First-principles data

According to PET-OMAD-S (machine-learned potential), a 2D slab of Bi1 Br4 Li1 (in-plane ε_xx = ε_yy = +0.5%) has a strain energy per atom of 0.166 meV per atom and an average in-plane stress σ_2D (+ tensile, − compressive) of 0.112 N/m.
At the PBEsol level, Fe1 Li1 P1 in P4/nmm (ε_[110] = +1.5%, uniaxial) shows a density of states within about 0.2 eV of the Fermi energy of 0.511 states/eV per atom, a strain energy per atom of 1.759 meV per atom and a σ (uniaxial, tension positive) of 2.895 GPa.
At the PBEsol level, anti-Ruddlesden-Popper Sr4Sb2O in I4/mmm shows a crystallographic density D_x of 4.855 g/cm³, a nearest-neighbor distance averaged over all atoms of 2.828 Å, a cell length a of 4.937 Å, a cell length c of 17.12 Å and a mean first-shell distance ⟨R⟩ for the Sr site of 2.605 Å.
At the MACE-MPA-0 (machine-learned potential) level, Al1 Li1 Lu4 Te8 in F-43m shows a lowest optical phonon frequency at Γ (imaginary shown as negative) of 30.16 cm-1.
At the r²SCAN+rVV10 level, a 2D slab of Hf2 S2 Se4 Zr1 (uniaxial strain of +1.5% in the sheet plane, transverse to the shortest primitive vector) (remark: doubtful) shows an ionization potential of 6.1 eV.
At the SCAN level, Y2SSe2 in P-6m2 shows a calculated E_g of 1.2 eV.
According to LDA, TaNbVN3 in P3m1 has a density of states within about 0.4 eV of the Fermi energy of 0.149 states/eV per atom.
In the lab, unstrained GaSb (F-43m) shows a = 6.09 Å (single crystal, 300 K) and a density of 5.61 g/cm³ (300 K). According to PBE, zinc-blende GaSb in F-43m (-1.5% biaxial strain in the (111) plane) has a cell length a of 6.167 Å, a crystallographic density D_x of 5.424 g/cm³, a nearest-neighbor distance averaged over all atoms of 2.665 Å, a minimum first-shell distance around Ga of 2.665 Å, a distance from gallium to the furthest atom in its first coordination sphere of 2.687 Å and a lattice strain Δd/d_0 of the (111) planes of 0.695 %.
According to PBEsol, Hf1 O6 Pb2 Ti1 in P4mm has an E_f of -2.5 eV/atom.
According to MACE-MPA-0 (machine-learned potential), Ag1 As2 Ni1 Sr1 in I-4m2 (-1% biaxial strain parallel to (001)) (remark: without LO-TO splitting) has a maximum zone-center phonon frequency (no LO-TO splitting) of 187 cm-1.
According to PBE, O4 Si1 Ti1 in F-43m has an isotropic shear modulus μ (Hill approximation) of 25.85 GPa, a Hill-averaged Young's modulus of 71.98 GPa, a c11 of 133.8 GPa, a c12 of 99.76 GPa and a c44 of 34.24 GPa.
According to SevenNet-0 (machine-learned potential), Hf1 N3 Zr2 in P2/m (+0.75% biaxial strain parallel to (001)) has a strain energy per atom of 1.377 meV per atom and a half-trace of the in-plane stress tensor (compression negative) of 2.425 GPa.
At the MEAM (force field) level, Ni1 Pd1 in R-3m (ε_[11-20] = -1.5%, uniaxial) shows a cell volume per atom of 13 A^3/atom.
According to PBE+D3(BJ), Pd1 Pt1 S2 in C2/m has a cell volume per atom of 17 A^3/atom.
At the PBE level, RbAlO2 in Pna21 (-2% biaxial strain in the (001) plane) shows a strain energy per atom of 5.052 meV per atom and a half-trace of the in-plane stress tensor (compression negative) of -2.587 GPa.
At the PET-OMat-S (machine-learned potential) level, Co3Ag in P-6m2 shows a cell volume per atom of 13 A^3/atom.
According to SevenNet-0 (machine-learned potential), Al6N5As in P3m1 (remark: doubtful: it relaxed to a cell whose proportions differ from the given one's by over 8%) has an E_f of -1.1 eV/atom.
According to PBE0@PBE, Ge1 Rb2 Se3 in C2/m has a calculated E_g of 3.1 eV.
According to PBE, pre-perovskite PbTiO3 (-0.75% biaxial strain parallel to (001)) has a calculated minimum direct band gap of 2.345 eV.
According to PBE+D3(BJ), LiScS2 in P3m1 (+0.5% biaxial strain in the (0001) plane) has a cell length a of 3.947 Å, a cell length c of 18.18 Å, a crystallographic density D_x of 2.357 g/cm³, a nearest-neighbor distance averaged over all atoms of 2.395 Å, a minimum first-shell distance around S of 2.307 Å and a distance from sulfur to the furthest atom in its first coordination sphere of 2.787 Å.
According to PBE, Ge3 Ni1 Pt3 Si1 in Pm has a density of states within about 0.2 eV of the Fermi energy of 0.291 states/eV per atom.
At the PBEsol level, Cu2 Ru1 in Fm-3m shows a net magnetic moment μ of 0.6 μ_B/atom.
In the lab, unstrained InAs (F-43m) shows a highest zone-centre phonon of 221.8 cm⁻¹ (polycrystal, 295 K, micro-Raman). At the PET-OMat-S (machine-learned potential) level, ZB InAs (+1% biaxial strain parallel to (001)) (remark: without LO-TO splitting) shows a maximum zone-center phonon frequency (no LO-TO splitting) of 197 cm-1.
At the PET-OMAD-S (machine-learned potential) level, ordered Sn0.5Ge0.25Si0.25 in P-4m2 (ε_[110] = -0.5%, uniaxial) shows a strain energy per atom of 0.109 meV per atom and a σ (uniaxial, tension positive) of -0.252 GPa.